With r2SCAN + SOC, we obtain for CN2Zn (R-3m, No. 166) a bandgap (r2SCAN, SOC included) of 2.53 eV. In experiments on CN2Zn (I-42d), the band gap is 4.32 eV (indirect gap).